First-principles data

Formula & Symmetry & Case & Theory & Remark & Result & expt. \\
\hline
L12 TiAl3 & Pm-3m & - & EAM (force field) & - & bulk modulus 123 GPa & TiAl3 (tI8, I4/mmm): bulk modulus = 105.6 GPa (polycrystal, average of single-crystal constants) \\
MoZr2N3 & P-3m1 & - & optB88-vdW & - & density of states N(E) averaged over approximately EF ± 0.2 eV 0.532 states/eV per atom & - \\
rhombohedral AlGaO3 & No. 146 & (0001) biaxial strain, ε∥ = +2.25%, ε⊥ = 0 & HSE06@PBE & - & computed energy band gap 4.8 eV & AlGaO3 (alloy, R-3c): band gap = 6.45 eV (film, XPS energy-loss onset) \\
InScN2 & P3m1 & on the lattice of InAlN2 & LDA & - & minimum optical phonon frequency ω_min at the Γ point (imaginary modes negative) 77.61 1/cm; mean clamped-ion dielectric constant 6.447; isotropically averaged refractive index n(λ → ∞) 2.539 & - \\
cubic PdRu3 & No. 221 & - & r²SCAN & - & density of states N(E) averaged over approximately EF ± 0.2 eV 1.135 states/eV per atom; average band velocity magnitude at EF 5.300 10⁵ m/s & - \\
BaPbSn2O6 & P4/mmm & -1.6% biaxial strain in the (001) plane & GGA-PBE & doubtful & hole conductivity effective mass (directional harmonic mean) 1.443 mₑ; strain energy per atom 7.175 meV atom⁻¹ & - \\
tetragonal In4N5Y & No. 87 & -1.5% (001) biaxial strain & GGA-PBEsol & - & cell volume per atom 13 A^3/atom & - \\
orthorhombic Ge2N4Sn & No. 74 & +1.5% (001) biaxial strain & HSE06@PBE & - & computed smallest valence-to-conduction band gap at the same k-point 1.275 eV & - \\